hexagonal Gd2O3; PBEsol; lowest zone-centre optic mode frequency (negative when imaginary): 102.5 cm-1
Pt3PdGe2Si2 in Pm, monoclinic, (001) biaxial strain, ε = +2%; PBEsol; N(E) within ~0.2 eV of EF: 0.239 states/eV per atom; energy relative to the unstrained structure: 7.950 meV atom⁻¹; half-trace of the in-plane stress tensor (compression negative): 4.330 GPa
α-Li3N, (0001) biaxial strain, ε = +1%; PBEsol; calculated direct band gap: 1.282 eV
W3S5Se, two-dimensional crystal, uniaxial strain εxx = +0.75%, x ∥ shortest lattice vector; r2SCAN; energy relative to the unstrained structure: 0.691 meV atom⁻¹; 2D uniaxial stress σ (positive in tension): 1.046 N/m
TlPbI3 in Pm-3m, cubic; SevenNet-0 (machine-learned potential); atomic volume: 50 Å³ per atom [measured: TlPbI3 (Cmcm): volume 40.81 Å³/atom (diffraction)]
c-ZrO2; r2SCAN (remark: without LO-TO splitting); highest Γ-point phonon frequency: 575 cm-1 [measured: ZrO2 (monoclinic, P21/c): highest zone-centre phonon 753 cm⁻¹ (powder, Raman spectroscopy)]
HfZrTiN3 in P3m1, +0.8% biaxial strain in the (0001) plane; LDA; N(E) within ~0.4 eV of EF: 0.338 states/eV per atom; energy relative to the unstrained structure: 2.126 meV atom⁻¹; half-trace of the in-plane stress tensor (compression negative): 4.114 GPa
TiO2 in P3221, +1.6% biaxial strain in the (0001) plane; GFN1-xTB (tight binding); effective mass of electrons: 2.00 m_0 [measured: unstrained TiO2 (anatase, I41/amd): electron mass 1 m_e (approximate)]
MoW2N3 in P-62c, hexagonal, (11-20) biaxial strain, ε = +1%; vdW-DF (remark: doubtful: the cell's symmetry or starting geometry may have kept it from a lower structure); N(E) within ~0.4 eV of EF: 0.560 states/eV per atom
LuYAl2O6 in Pmma, orthorhombic, Pmma configuration, 67% heteroatomic pairs; r2SCAN; effective mass of electrons: 0.78 m_0
InGa2As2Sb in P3m1, trigonal, (10-10) biaxial strain, ε = +2%; LDA; energy relative to the unstrained structure: 7.352 meV atom⁻¹; half-trace of the in-plane stress tensor (compression negative): 2.289 GPa
Cu2CaSnSe4 in I-42m, tetragonal; HSE06; calculated direct band gap: 1.401 eV
CuCo2S4 in Fd-3m, at 1.5 GPa; LDA; N(E) within ~0.4 eV of EF: 0.483 states/eV per atom
Zn3SSe2 in Cmc2_1, orthorhombic, -4.5% biaxial strain parallel to (100), zero out-of-plane strain; HSE06@PBE; calculated direct band gap: 3.099 eV
Co2NBr in P3m1, trigonal; PBEsol (remark: doubtful); total magnetic moment per atom: 0.3 μB per atom
Ni2GeSi in Pmn2_1, orthorhombic; PBEsol; mass density: 7.264 g/cm³; mean NN distance: 2.296 Å; cell parameter a: 3.353 Å; b: 5.279 Å; c lattice constant: 5.634 Å; average Ni-site bond length (10 nearest neighbors): 2.508 Å
WTiO4 in Pmn2_1, orthorhombic, at 8 gigapascals; r2SCAN; N(E) within ~0.4 eV of EF: 0.393 states/eV per atom
Ga2AlSb3 in Cm, monoclinic, ordered Imm2 structure; r2SCAN; energy relative to the ordered Cc structure: 0.052 meV atom⁻¹
W3Mo5N8 in P-3m1, -3% biaxial strain in the (0001) plane; r2SCAN; out-of-plane strain normal to (0001): 1.657 %
In2AlGaN3As in Amm2, orthorhombic; PBEsol; atomic volume: 16 Å³ per atom
BAs in P6_3/mmc, hexagonal, uniaxially strained by +1.5% along [11-20]; GFN1-xTB (tight binding) (remark: without LO-TO splitting); highest Γ-point phonon frequency: 845 cm-1 [measured: unstrained BAs (zinc blende, F-43m): highest zone-centre phonon 698 cm⁻¹ (single crystal, 294 K, Raman spectroscopy)]
CaCu2O4 in I4_1/a, tetragonal; r2SCAN (remark: doubtful); hole eff. mass (directional harmonic avg.): 5.058 m_0
BaCuRuAs2 in I-4m2, +0.5% biaxial strain in the (001) plane; PET-OMAD-S (machine-learned potential); atomic volume: 21 Å³ per atom
Sr2FeO3Cl in P4/nmm, tetragonal, magnetic moments reversed on every other (100) plane; HSE06; largest single-site spin moment (m_max): 4.154 Bohr magnetons [measured: Sr2FeO3Cl (P4/nmm): ordered moment 3.929 μB (for Fe, 4 K, neutron powder diffraction)]
YSc2InN4 in R3m, rhombohedral; PBE; elastic tensor component C13: 85.96 GPa; elastic tensor component C33: 348.2 GPa; elastic tensor component C44: 90.69 GPa; VRH Poisson's ratio: 0.246; longitudinal acoustic velocity (polycrystalline average): 7.477 km/s; speed of sound (shear waves, polycrystal): 4.337 km/s
Co2FeAl in Fm-3m, cubic; PBE+rVV10L; mean Fermi velocity ⟨vF⟩: 6.402 10⁵ m/s; largest single-site spin moment (m_max): 2.749 Bohr magnetons [measured: CoFe0.5Al0.5 (Pm-3m): ordered moment 2.68 μB (film, 10 nm, for Fe, 300 K, XMCD sum rules)]
Al5PAs4 in R3m, rhombohedral, (0001) biaxial strain, ε = +2%; PBE; atomic volume: 24 Å³ per atom
WNb3 in P4/mmm, tetragonal; PBEsol; elastic tensor component C13: 165.6 GPa; elastic tensor component C33: 302.8 GPa; elastic tensor component C44: 26.61 GPa; VRH Poisson's ratio: 0.412; longitudinal acoustic velocity (polycrystalline average): 4.846 km/s; speed of sound (shear waves, polycrystal): 1.876 km/s
RhCo2 in P-6m2, hexagonal; PBE; N(E) within ~0.4 eV of EF: 1.128 states/eV per atom; spin polarization ratio near the Fermi energy: -30.33 %; largest single-site spin moment (m_max): 1.932 Bohr magnetons
SiO2 in I-4, tetragonal; PBE; ΔHf: -2.8 eV atom⁻¹ [measured: SiO2 (phase not stated): formation enthalpy -217.7 kcal/mol (298 K, crystalline)]
BiGa4AlN6 in P3m1; PET-MAD-S 1.6 (machine-learned potential); lowest zone-centre optic mode frequency (negative when imaginary): 37.72 cm-1
monoclinic WO3 in P21/c; PBE; minimum first-shell distance around O: 1.786 Å; maximum first-shell bond length around oxygen: 1.930 Å